{"formula": "Cl2F2RbSc", "sg": "P4/mmm", "xc": "HSE06", "theoretical bandgap energy [eV]": 6.1}
{"formula": "Cu3PSe4", "sg": "P-43m", "xc": "HSE03", "theoretical bandgap energy [eV]": 0.0, "experimental value": "Cu3PSe4 (Pmn21): optical gap = 1.4 eV (at room temperature, by diffuse reflectance, on a powder)"}